Co2La (space group Fd-3m, #227) was studied in WC, where its density of states N(E) averaged over approximately EF ± 0.4 eV equals 1.328 states/eV per atom, its spin polarisation near the Fermi level equals -38.58 % and its largest atomic spin magnetic moment equals 0.444 Bohr magnetons.
Within GGA-PBEsol, Pb substituting for Sn in Ba4CaAl5Sn (space group P-6m2) (1 in 4) (remark: doubtful) is found to have a density of states N(E) averaged over approximately EF ± 0.4 eV of 0.390 states/eV per atom.
Sn-site In (InSn) in Ba3NSn (space group Pm-3m, #221) (1 in 8) was studied in rev-vdW-DF2, where its density of states N(E) averaged over approximately EF ± 0.4 eV equals 1.133 states/eV per atom.
Within vdW-DF3-opt2, AsPdZr (space group P31m, #157) is found to have a density of states N(E) averaged over approximately EF ± 0.4 eV of 0.599 states/eV per atom.
Within LDA (VWN), a neutral Mo vacancy defect (VMo) (site 4 of 5) in Mo10Ta (space group C2/m, #12) (33-atom cell) is found to have a density of states N(E) averaged over approximately EF ± 0.4 eV of 0.660 states/eV per atom.
In-site Mn (MnIn) (site 1 of 2) in indium monoantimonide (space group Cmcm, #63) (16.7% Mn) was studied in AM05, where its density of states N(E) averaged over approximately EF ± 0.4 eV equals 0.456 states/eV per atom, its spin polarisation near the Fermi level equals -7.21 %, its total spin magnetic moment of the cell equals 4.594 Bohr magnetons and its largest atomic spin magnetic moment equals 4.136 Bohr magnetons.
Ta-site Mo (MoTa) (site 1 of 2) in Nb4Ta3 (space group I4/mmm, #139) (1 in 15) was studied in r2SCAN meta-GGA, where its density of states N(E) averaged over approximately EF ± 0.4 eV equals 1.295 states/eV per atom.
Within GGA-PBEsol, a neutral Sc vacancy defect (VSc) (site 4 of 4) in Ag2CoSc6 (space group Amm2, #38) (27-atom cell) is found to have a density of states N(E) averaged over approximately EF ± 0.4 eV of 1.329 states/eV per atom.
Within r2SCAN meta-GGA, Nb-site Bi (BiNb) in CNNbTa (space group R-3m, #166) (1 in 8) is found to have a density of states N(E) averaged over approximately EF ± 0.4 eV of 0.286 states/eV per atom.
Within GGA-PBEsol, Rh (space group Fm-3m) is found to have a density of states N(E) averaged over approximately EF ± 0.4 eV of 1.372 states/eV per atom.
Within mBEEF, Al-site Zn (ZnAl) (site 1 of 4) in Al7Co3Cu4 (space group P4/mmm, #123) (14.3% Zn) is found to have a density of states N(E) averaged over approximately EF ± 0.4 eV of 0.271 states/eV per atom, a spin polarisation near the Fermi level of 13.61 %, a total spin magnetic moment of the cell of 1.765 Bohr magnetons and a largest atomic spin magnetic moment of 0.803 Bohr magnetons.
A neutral Ca-on-Rh antisite defect (CaRh) in CaO4Rh3 (space group Pm-3n, #223) (32-atom cell) was studied in r2SCAN meta-GGA, where its density of states N(E) averaged over approximately EF ± 0.4 eV equals 0.717 states/eV per atom.
Within GGA-PBEsol, CuRh2 (space group P-3m1, #164) is found to have a density of states N(E) averaged over approximately EF ± 0.4 eV of 1.177 states/eV per atom.
Within r2SCAN+SOC, a neutral Nb vacancy defect (VNb) (next to 1 C and 5 N) in C2N6Nb3Ti5 (space group Pm, #6) (32-atom cell) is found to have a density of states N(E) averaged over approximately EF ± 0.4 eV of 0.356 states/eV per atom.
Within DFT-LDA, Mg-site Ag (AgMg) in Cu4MgSc (space group F-43m, #216) (25% Ag) is found to have a density of states N(E) averaged over approximately EF ± 0.4 eV of 0.509 states/eV per atom.
F6NbV (space group Fm-3m, #225) was studied in r2SCAN meta-GGA (remark: not the ground state), where its density of states N(E) averaged over approximately EF ± 0.4 eV equals 0.629 states/eV per atom, its spin polarisation near the Fermi level equals -59.10 % and its largest atomic spin magnetic moment equals 2.306 Bohr magnetons.
A neutral Se vacancy defect (VSe) (site 3 of 3) in CLa4Se3 (space group P2/c, #13) (32-atom cell) was studied in GGA-PBEsol, where its density of states N(E) averaged over approximately EF ± 0.4 eV equals 0.486 states/eV per atom.
Within DFT-LDA, N-site O (ON) (site 2 of 2) in Al4CN3Ti8 (space group P-3m1, #164) (16.7% O) is found to have a density of states N(E) averaged over approximately EF ± 0.4 eV of 0.455 states/eV per atom.
Within GGA-PBEsol, Al7Fe8Pt (space group I4/mmm, #139) (close pair) is found to have a density of states N(E) averaged over approximately EF ± 0.4 eV of 0.951 states/eV per atom, a spin polarisation near the Fermi level of -52.34 %, a total spin magnetic moment of the cell of 22.77 Bohr magnetons and a largest atomic spin magnetic moment of 2.004 Bohr magnetons.
Hf4Pd (space group I4/mmm, #139) was studied in GGA-PBEsol, where its density of states N(E) averaged over approximately EF ± 0.4 eV equals 1.004 states/eV per atom.
orthorhombic NiSiTi was studied in r2SCAN+rVV10, where its density of states N(E) averaged over approximately EF ± 0.4 eV equals 0.469 states/eV per atom.
A neutral Ga vacancy defect (VGa) in GaMn4Ta (space group F-43m, #216) (24-atom cell) was studied in HISS, where its density of states N(E) averaged over approximately EF ± 0.4 eV equals 0.272 states/eV per atom, its spin polarisation near the Fermi level equals -1.96 %, its total spin magnetic moment of the cell equals 52.9 Bohr magnetons and its largest atomic spin magnetic moment equals 3.744 Bohr magnetons.
As measured, AlCo2Ti (Fm-3m) has an ordered moment of 0.35 μB (for Co). Heusler AlCo2Ti (space group Fm-3m, #225) was studied in v2-sregTM, where its density of states N(E) averaged over approximately EF ± 0.4 eV equals 0.387 states/eV per atom, its spin polarisation near the Fermi level equals 91.50 % and its largest atomic spin magnetic moment equals 0.684 Bohr magnetons.
Within GGA-PBEsol, the neutral Hf self-interstitial (Hf_{i}) in hcp hafnium metal (36-atom cell) is found to have a density of states N(E) averaged over approximately EF ± 0.4 eV of 0.929 states/eV per atom.